At the r2SCAN+D3(BJ) level, BSe (P-3m1, no. 164) shows a V/N of 16.4 A^3/atom.

At the PET-OMAD-S (machine-learned potential) level, WRu₃O₈ (Immm, no. 71) shows a V/N of 10.6 A^3/atom.

According to PET-MAD-S 1.6+D3(BJ) (machine-learned potential), Ga₄SiGeSe₂ (I-4, no. 82) has a V/N of 23.1 A^3/atom.

According to SevenNet-l3i5 (machine-learned potential), VMo₂WC₄ (Pmm2, no. 25) has a V/N of 10.2 A^3/atom.

According to r2SCAN, Sr4Mn4Sn3Ge (I4mm) (remark: not the ground state) has a V/N of 27.6 A^3/atom.

At the PBE0+SOC level, Ga₃In₂BAs₆ (Pmm2, no. 25) shows a V/N of 22.9 A^3/atom.

According to r2SCAN-L, Rh2ZnB2 (I4/mmm) has a V/N of 11.0 A^3/atom.

According to r2SCAN, PbCuSr (I4₁md, no. 109) has a V/N of 27.8 A^3/atom.

At the r2SCAN level, Ni₂LaMgSb₂ (P-3m1, no. 164) shows a V/N of 20.2 A^3/atom.

At the rev-vdW-DF2 level, GaY₃N (Pm-3m, no. 221) shows a V/N of 21.0 A^3/atom.

According to PET-MAD-S 1.6 (machine-learned potential), Al₅P₂AsSb₂ (I-4m2, no. 119) has a V/N of 24.4 A^3/atom.

Experiment gives SiO2 (P3221) at ambient pressure a volume of 12.55 Å³/atom (diffraction). According to AM05, pyrite-type SiO₂ (under an applied pressure of 6 GPa) has a V/N of 7.2 A^3/atom.